Calculated properties

[DFT (PBE)] NiAs-type molybdenum mononitride: atomic volume = 10 Å3/atom; vs measured: MoN (P63mc): volume 10.01 Å³/atom (diffraction)
[DFT (r2SCAN)] Mg4SSe3 (P3m1): atomic volume = 25 Å3/atom
[optB88-vdW] Sn2CGe (Pm), at 12 GPa: atomic volume = 18 Å3/atom
[DFT (PBEsol)] LiPSe2 (Cc), +2.4% biaxial strain in the (100) plane: atomic volume = 21 Å3/atom